* cubic AlNaFr2H6 in Fm-3m, #225: DFT-r2SCAN mean atomic volume 16.8 Å³/atom
* LaY2Sn7 in Cmmm: DFT-r2SCAN mean atomic volume 26.9 Å³/atom
* trigonal GaCo3Mn2 in P-3m1, #164: DFT-r2SCAN mean atomic volume 11.6 Å³/atom
* monoclinic Zr2HfK2S6 in C2/m, #12: DFT-r2SCAN mean atomic volume 24.2 Å³/atom
* RbBiGe2Cl8 in P-1: r2SCAN+rVV10 mean atomic volume 30.3 Å³/atom
* rhombohedral Al3Li3SiO8 in R-3m, #166: DFT-r2SCAN mean atomic volume 8.4 Å³/atom
* tetragonal GaZn2La5 in I4/mcm, #140: DFT-r2SCAN mean atomic volume 29.7 Å³/atom
* triclinic C3H7O8Yb in P-1, #2: r2SCAN+rVV10 mean atomic volume 9.5 Å³/atom
* tetragonal AuFrPo2 in P4/mbm, #127: r2SCAN+rVV10 mean atomic volume 41.2 Å³/atom
* EuInI3 in Cmcm: r2SCAN+rVV10 mean atomic volume 40.9 Å³/atom
* monoclinic CsV3O19P5 in Cm, #8: r2SCAN+U mean atomic volume 14.1 Å³/atom
* orthorhombic NiYGe in Imm2, #44: DFT-r2SCAN mean atomic volume 17.7 Å³/atom
* tetragonal AmLiCl4 in I4_1/a, #88: DFT-r2SCAN mean atomic volume 23.6 Å³/atom
* orthorhombic ZnRhDy in Pnma, #62: DFT-r2SCAN mean atomic volume 18.4 Å³/atom
* monoclinic Ga4Ni2La3 in C2/m, #12: DFT-r2SCAN mean atomic volume 21.6 Å³/atom
* orthorhombic HgSrGeS4 in Ama2, #40: r2SCAN+rVV10 mean atomic volume 24.4 Å³/atom
* Hf2MoNi in P4/mmm: DFT-r2SCAN mean atomic volume 17.0 Å³/atom
* Y4Ru3Ga in P4/mmm: DFT-r2SCAN mean atomic volume 20.3 Å³/atom
* rhombohedral Bi2AgFr5 in R-3m, #166: r2SCAN+rVV10 mean atomic volume 49.0 Å³/atom
* hexagonal YbNaSe2 in P6_3/mmc, #194: r2SCAN+rVV10 mean atomic volume 24.9 Å³/atom [experimental value: YbNaSe2 (R-3m): volume = 24.67 Å³/atom (298 K, diffraction)]
* orthorhombic Pb4BaCs2 in Cmcm, #63: DFT-r2SCAN mean atomic volume 46.7 Å³/atom
* orthorhombic InAu5 in Cmmm, #65: DFT-r2SCAN mean atomic volume 18.1 Å³/atom
* tetragonal RuNi3Y2Si4 in P-4m2, #115: DFT-r2SCAN mean atomic volume 15.0 Å³/atom
* C12H8N2O6S in Pmn21: r2SCAN+rVV10 mean atomic volume 10.4 Å³/atom
* monoclinic Co5Na3O10 in Cm, #8: r2SCAN+U mean atomic volume 10.4 Å³/atom
* U3Ga5 in Cmcm: DFT-r2SCAN mean atomic volume 21.4 Å³/atom [experimental value: volume = 20.88 Å³/atom (diffraction)]
* rhombohedral Fe3Mo2Ge in R-3m, #166: DFT-r2SCAN mean atomic volume 13.2 Å³/atom
* Sc2PdGe in P21/m: DFT-r2SCAN mean atomic volume 19.1 Å³/atom
* tetragonal ZnMg4Ba5 in P4/mmm, #123: DFT-r2SCAN mean atomic volume 40.2 Å³/atom
* Ca2Ir2Ge in C2/c: DFT-r2SCAN mean atomic volume 20.8 Å³/atom
* tetragonal InRuNi2B in P4/mmm, #123: DFT-r2SCAN mean atomic volume 12.4 Å³/atom
* triclinic C14H13F2N3O2S in P-1, #2: r2SCAN+rVV10 mean atomic volume 9.5 Å³/atom